Computed values

Compound; Space group; Case; Method; Remark; Calculated direct gap E_g,dir [eV]; expt.
Ca2TiSiO6; #123; uniaxially strained by -1.5% along [001]; PW91; -; 2.342; -
Ru4Ge3Si; #146; -; PBE0@PBE; doubtful: the step to a band edge, which was taken from another method's bands, may not hold here; 0.858; -
MgZnO2; #31; uniaxially strained by +1% along [010]; mBJ; -; 3.452; MgZnO2 (alloy, P63mc): band gap = 4.5 eV (film)
InTe (indium(II) telluride); -; 2D sheet, keeping the InSe lattice; HSE06@PBE; -; 2.527; -
AlIn5PAs5; Pm; -; GGA-PBE; doubtful: the gap is so narrow that the bands may be crossed or inverted; 0.037; -
GeS (germanium(II) sulfide); #160; -2% equibiaxial strain in (0001); GW (G0W0@LDA); doubtful: the gap is so narrow that the bands may be crossed or inverted; 0.407; unstrained GeS (Pnma): smallest direct gap = 1.7 eV (single crystal, 20 K, photoreflectance)
AgCuIn2Se2S2; P-4; +0.8% biaxial strain in the (100) plane; PBEsol0; -; 1.571; -
Mg2CdCaSe4; #8; under biaxial strain of +3% in the (001) plane, other dimensions fixed; PBE+D3(BJ); -; 1.765; -
Y3AlO6; #146; keeping the In3AlO6 lattice; revTPSS; -; 5.243; -
Pb3HfTi2O9; #99; -; HSEsol; -; 3.210; -
ZrHfSi2O8; #44; -; TASK; -; 4.620; -
C3Si; #156; -; RPBE; -; 3.093; -